First-principles data

SnZrPb$_2$O$_6$ (Pmm2, no. 25), under uniaxial strain of -1.5% in the [100] direction; r2SCAN; lattice constant a: 4.075 Å; lattice constant b: 5.848 Å; lattice constant c: 5.936 Å; density: 8.457 g/cm³; mean distance to the nearest neighbour: 2.106 Å; shortest distance from Zr to its first shell of neighbours: 2.035 Å
Sn$_6$Cu$_5$Au (C2/m, no. 12), +1.5% biaxial strain parallel to (010); PET-OMat-S (machine-learned potential); volume: 20.5 Å³ per atom
Bi$_2$SeTe$_2$, freestanding sheet, uniaxial strain ε$_{yy}$ = -1%, y in-plane and ⊥ shortest lattice vector; HSE06@PBE (remark: doubtful); electron affinity: 4.67 eV
Ni$_2$CoMo (Pmmm, no. 47), in the MnCoNi$_2$ lattice; PBEsol; mean distance to the nearest neighbour: 2.399 Å; mean distance from the Mo site to its 12 nearest neighbours: 2.494 Å
CuAgS (P4/nmm, no. 129); LAK; calculated band gap: 0.00 eV [experiment: CuAgS (room-temperature orthorhombic (beta), Cmc21): band gap 0.9 eV (optical diffuse reflectance)]
KInP2S7 (C2); PBEsol; lattice constant a: 8.757 Å; lattice constant b: 9.977 Å; lattice constant c: 6.314 Å; density: 2.688 g/cm³; mean distance to the nearest neighbour: 2.204 Å; β of the conventional cell: 99.56 ° [experiment: a = 8.751, b = 9.969 Å (X-ray diffraction, on the paper's own axes); KInP2S7 (phase not stated): density 2.686 g/cm³ (single crystal, calculated from X-ray cell)]
V$_2$TiWSi$_4$ (Pmm2, no. 25), -2.25% biaxial strain parallel to (100); PBEsol; longest distance from V to its first shell of neighbours: 3.114 Å; strain normal to the (100) plane: 3.019 %
Cu$_3$Ir$_3$V$_2$ (P-4m2, no. 115), under 15 GPa pressure; PW91; calculated band gap: 0.00 eV
HfSiO4 (P-6m2); r2SCAN+rVV10; volume: 22.7 Å³ per atom [experiment: HfSiO4 (I41/amd): volume 10.73 Å³/atom (diffraction)]
Mn7FeNi8 (Fmmm), +0.5% uniaxial strain along [100]; PBE; lattice constant a: 5.696 Å; lattice constant b: 11.37 Å; lattice constant c: 12.20 Å; density: 7.650 g/cm³; mean distance to the nearest neighbour: 2.510 Å; shortest distance from Ni to its first shell of neighbours: 2.500 Å
TiNb$_2$HfC$_4$ (C2/m, no. 12), (100) plane strained biaxially by -1.5%, remaining dimensions unchanged; r2SCAN; density of states within about 0.2 eV of the Fermi level: 0.304 states/eV per atom; energy relative to the unstrained cell: 11.46 meV/atom; mean in-plane stress, positive in tension: -11.06 GPa
Pb8Cd2S5Te5 (Cm), +1% uniaxial strain along [100]; SevenNet-0 (machine-learned potential); energy relative to the unstrained cell: 0.340 meV/atom; uniaxial stress, positive in tension: 0.335 GPa
TaVO5 (P2/m); GLLB-SC; calculated smallest direct gap: 2.708 eV
GaBPAs (P3m1, no. 156), -0.8% biaxial strain parallel to (0001); PET-MAD-S 1.6 (machine-learned potential); volume: 16.6 Å³ per atom
Al$_2$NP (R3m, no. 160), under uniaxial strain of -0.75% in the [0001] direction; PET-OMat-S+D3(BJ) (machine-learned potential); energy relative to the unstrained cell: 0.568 meV/atom; uniaxial stress, positive in tension: -1.681 GPa
KYCuO3 (Imm2); SevenNet-0 (machine-learned potential); formation energy: -1.89 eV per atom